Computed values

Q: What does r²SCAN+rVV10 give for Ni8Ge2B3 (space group Pmmn)?
A: The volume is 9.8 Å³ per atom.
Measurements on Ni8Ge2B3 (Pmmn) find a volume of 10.26 Å³/atom (diffraction).

Q: What does HSE06+D3 give for KBrF4 (potassium tetrafluorobromate(III)) (space group I4/mcm)?
A: The energy of formation is -1.68 eV per atom.
When KBrF4 (I4/mcm) is measured, the formation enthalpy is -967.4 kJ/mol (quoted from Shagalov's 2010 dissertation).